{"compound": "rhombohedral MgBi2Te4", "space_group": "R-3m", "method": "r²SCAN+rVV10", "volume [Å³/atom]": 33.0}
{"compound": "tetragonal trizinc diarsenide", "space_group": "I-42d", "method": "DFT-HSE06", "volume [Å³/atom]": 20.5, "lab value": "Zn3As2 (Pn-3m): volume = 19.61 Å³/atom (diffraction)"}
{"compound": "AgInS2", "space_group": "R-3m", "method": "r²SCAN+rVV10", "volume [Å³/atom]": 19.6, "lab value": "volume = 19.76 Å³/atom (diffraction)"}
{"compound": "tetragonal NiTi3", "space_group": "I-42m", "method": "DFT-r2SCAN", "volume [Å³/atom]": 15.4}
{"compound": "monoclinic Be3RbH7", "space_group": "C2", "method": "DFT-r2SCAN", "volume [Å³/atom]": 10.7}
{"compound": "Mn3Fe4Pd8Al9", "space_group": "P4/mmm", "method": "DFT-r2SCAN", "volume [Å³/atom]": 13.6}
{"compound": "tetragonal Os3Nb2Y", "space_group": "P4/mmm", "method": "DFT-r2SCAN", "volume [Å³/atom]": 17.5}
{"compound": "rhombohedral TaNaN2", "space_group": "R-3m", "method": "r²SCANh", "volume [Å³/atom]": 11.8}
{"compound": "triclinic TiAlFe2O6", "space_group": "P1", "method": "r²SCAN+U", "volume [Å³/atom]": 9.9}
{"compound": "cubic Cd3Au4Tb", "space_group": "Im-3m", "method": "DFT-r2SCAN", "volume [Å³/atom]": 20.2}
{"compound": "tetragonal Ba2AgTeO6", "space_group": "I4/m", "method": "DFT-PBE", "volume [Å³/atom]": 15.3}
{"compound": "monoclinic NaKRb2S4", "space_group": "C2", "method": "r²SCAN+rVV10", "volume [Å³/atom]": 29.9}
{"compound": "trigonal GaCeI", "space_group": "P-3m1", "method": "r²SCAN+rVV10", "volume [Å³/atom]": 31.4}
{"compound": "Na3Cu4O8", "space_group": "P-1", "method": "DFT-r2SCAN", "volume [Å³/atom]": 12.0}
{"compound": "MgCo6B6", "space_group": "Cmmm", "method": "DFT-r2SCAN", "volume [Å³/atom]": 8.5}
{"compound": "CaTl3", "space_group": "Pm-3m", "method": "DFT-r2SCAN", "volume [Å³/atom]": 28.0, "lab value": "volume = 27.54 Å³/atom (diffraction)"}
{"compound": "tetragonal Au7Cu", "space_group": "I4/mmm", "method": "DFT-r2SCAN", "volume [Å³/atom]": 17.1}
{"compound": "tetragonal magnesium gallium selenide", "space_group": "I-4", "method": "DFT-PBE", "volume [Å³/atom]": 26.4}
{"compound": "V2O(PO4)", "space_group": "I41/amd", "method": "r²SCAN+U", "volume [Å³/atom]": 11.3}
{"compound": "alpha-nitrate of potash", "method": "r²SCAN+rVV10", "volume [Å³/atom]": 14.9, "lab value": "volume = 15.96 Å³/atom (298 K, diffraction)"}
{"compound": "orthorhombic Fe3O5", "space_group": "Cmcm", "method": "r²SCAN+U", "volume [Å³/atom]": 11.3}
{"compound": "YCo2B2", "space_group": "P-1", "system": "no spin", "method": "DFT-PBE", "volume [Å³/atom]": 11.8, "lab value": "YCo2B2 (I4/mmm): volume = 11.84 Å³/atom (diffraction)"}
{"compound": "tetragonal Re2BaP2", "space_group": "I4/mmm", "method": "DFT-r2SCAN", "volume [Å³/atom]": 20.4}
{"compound": "Fe2O3", "space_group": "Pnma", "method": "DFT-PBE", "volume [Å³/atom]": 17.3, "lab value": "Fe2O3 (R-3c): volume = 10.06 Å³/atom (diffraction)"}